Calculated properties

- AlZr4C2S (P-6m2): DFT (r2SCAN) λep 0.21, proportion of the total e-ph coupling strength λ carried by the three lowest-lying branches 34 %, superconducting transition temperature 0.00 K, anisotropic Tc 0.00 K, phonon-enhanced Sommerfeld coefficient 5.0 mJ/(K² mol of formula units), density of states at the Fermi level for both spins 0.22 per eV per atom
- Sn3NiBa (I4mm): PBEsol + SOC λep 0.27, proportion of the total e-ph coupling strength λ carried by the three lowest-lying branches 25 %, superconducting transition temperature 0.00 K, anisotropic Tc 0.00 K, phonon-enhanced Sommerfeld coefficient 5.4 mJ/(K² mol of formula units), density of states at the Fermi level for both spins 0.36 per eV per atom
- CrB-type RuTh: DFT (r2SCAN) λep 0.46, proportion of the total e-ph coupling strength λ carried by the three lowest-lying branches 44 %, superconducting transition temperature 0.40 K, anisotropic Tc 0.49 K, McMillan superconducting critical temperature 0.49 K, Tc (Allen-Dynes) 0.49 K
- ThHg2 (P63/mmc): PBEsol + SOC λep 0.27, proportion of the total e-ph coupling strength λ carried by the three lowest-lying branches 25 %, superconducting transition temperature 0.00 K, anisotropic Tc 0.00 K, phonon-enhanced Sommerfeld coefficient 3.7 mJ/(K² mol of formula units), density of states at the Fermi level for both spins 0.41 per eV per atom
- ZrRe2 (P63/mmc): PBEsol + SOC λep 0.88, proportion of the total e-ph coupling strength λ carried by the three lowest-lying branches 11 %, superconducting transition temperature 7.9 K, anisotropic Tc 8.5 K, McMillan superconducting critical temperature 8.1 K, Tc (Allen-Dynes) 8.5 K [experiment: electron–phonon coupling constant = 0.69 (hexagonal C14 Laves (MgZn2-type), by McMillan's formula, heat capacity and Tc with McMillan inversion), superconducting temperature = 5.9 K (C14)]
- D022 Pd3Ta: DFT (r2SCAN) λep 0.18, proportion of the total e-ph coupling strength λ carried by the three lowest-lying branches 34 %, superconducting transition temperature 0.00 K, anisotropic Tc 0.00 K, phonon-enhanced Sommerfeld coefficient 3.7 mJ/(K² mol of formula units), density of states at the Fermi level for both spins 0.33 per eV per atom
- Al2AgPtLa (P4/nmm): DFT (r2SCAN) λep 0.57, proportion of the total e-ph coupling strength λ carried by the three lowest-lying branches 33 %, superconducting transition temperature 1.4 K, anisotropic Tc 1.4 K, McMillan superconducting critical temperature 1.6 K, Tc (Allen-Dynes) 1.7 K
- Ni2ZrCaAs2 (P63/mmc): DFT (r2SCAN) λep 0.40, proportion of the total e-ph coupling strength λ carried by the three lowest-lying branches 21 %, superconducting transition temperature 0.21 K, anisotropic Tc 0.29 K, McMillan superconducting critical temperature 0.24 K, Tc (Allen-Dynes) 0.25 K
- CaZnGe (P-6m2): DFT (r2SCAN) λep 0.50, proportion of the total e-ph coupling strength λ carried by the three lowest-lying branches 39 %, superconducting transition temperature 0.96 K, anisotropic Tc 1.1 K, McMillan superconducting critical temperature 1.1 K, Tc (Allen-Dynes) 1.1 K
- GaPt5Ti (P4/mmm): DFT (r2SCAN) λep 0.20, proportion of the total e-ph coupling strength λ carried by the three lowest-lying branches 29 %, superconducting transition temperature 0.00 K, anisotropic Tc 0.00 K, phonon-enhanced Sommerfeld coefficient 7.1 mJ/(K² mol of formula units), density of states at the Fermi level for both spins 0.36 per eV per atom
- CuZr6Te2 (P-62m): DFT (r2SCAN) λep 0.29, proportion of the total e-ph coupling strength λ carried by the three lowest-lying branches 9 %, superconducting transition temperature 0.00 K, anisotropic Tc 0.00 K, phonon-enhanced Sommerfeld coefficient 15 mJ/(K² mol of formula units), density of states at the Fermi level for both spins 0.56 per eV per atom
- CuZrGeAs (P4/nmm): DFT (r2SCAN) λep 0.15, proportion of the total e-ph coupling strength λ carried by the three lowest-lying branches 8 %, superconducting transition temperature 0.00 K, anisotropic Tc 0.00 K, phonon-enhanced Sommerfeld coefficient 1.3 mJ/(K² mol of formula units), density of states at the Fermi level for both spins 0.12 per eV per atom